First-principles data

[PBE+D3(BJ)] InTe (P63/mmc), -2.4% biaxial strain in the (0001) plane: calculated band gap = 0.33 eV [experiment: InTe (P63/mmc): band gap 2.1 eV (film, 1 layer, scanning tunnelling spectroscopy)]
[PBE] ZnGeO3 (R3c), on the lattice of ZnSnO3: calculated band gap = 0.30 eV
[r2SCAN] ordered CoCuAl0.5Ga0.5As (Pm), +1.2% biaxial strain in the (100) plane: calculated band gap = 0.00 eV
[HSE06@PBE] K2TaSbO6 (Fm-3m): calculated band gap = 4.62 eV
[LDA (VWN)] Zr6CN3 (R3): calculated band gap = 0.00 eV
[PBEsol] Cr3Ru3P2 (Pm), +2% biaxial strain in the (010) plane, other dimensions held: calculated band gap = 0.00 eV
[r2SCAN] BAs (Fm-3m): calculated band gap = 0.00 eV [experiment: BAs (zincblende, F-43m): band gap 1.82 eV]
[PBEsol] AlH3 (R-3c), -0.75% biaxial strain in the (10-10) plane: calculated band gap = 2.47 eV [experiment: unstrained AlH3 (R-3c): optical gap 3.72 eV (powder, UV-vis diffuse reflectance absorption edge)]
[HSE06] Ga4HfGeSi2O14 (Cm): calculated band gap = 4.79 eV
[HSE06@PBE] CdZn2Se3 (P3m1), P3m1 order with 33% unlike pairs: calculated band gap = 1.67 eV
[PBEsol] Fe5Ni (Cmmm), +1% uniaxial strain along [100]: calculated band gap = 0.00 eV
[HSE06@PBE] InGa2Al3N6 (P3m1), -2.4% biaxial strain in the (11-20) plane: calculated band gap = 2.31 eV
[HSE06@PBE] ordered Sr0.5Ca0.5F2 (R-3m): calculated band gap = 9.15 eV
[HSE06@PBE] ordered Ge0.5Si0.5O2 (P321): calculated band gap = 5.86 eV
[PBEsol] LaYSc2O6 (P4/mmm): calculated band gap = 2.52 eV
[WC] CuAg2TeS3I (Cm): calculated band gap = 0.63 eV
[AM05] YScO3 (R32): calculated band gap = 4.39 eV [experiment: YScO3 (amorphous): band gap 6.0 eV (film)]
[PBEsol] KScTi2O6 (P4/mmm): calculated band gap = 1.31 eV
[HSE06@PBE] α-cristobalite SiO2 (P41212), -2% uniaxial strain along [001]: calculated band gap = 7.44 eV [experiment: unstrained SiO2 (amorphous, fused silica): band gap 9.0 eV (298 K)]
[LDA] HfTiN (Pmn21), +0.8% uniaxial strain along [010]: calculated band gap = 0.00 eV
[HSE06@PBE] GaAl4BN6 (Cm): calculated band gap = 4.76 eV
[HSE06@PBE] Mg3B2S6 (Pnnm): calculated band gap = 2.86 eV
[HSE06@PBE] ordered Ge0.25Si0.75O2 (Cmmm), +2.25% shear strain between [010] and [001]: calculated band gap = 5.92 eV
[LDA] HgPbSSe (P3m1): calculated band gap = 0.23 eV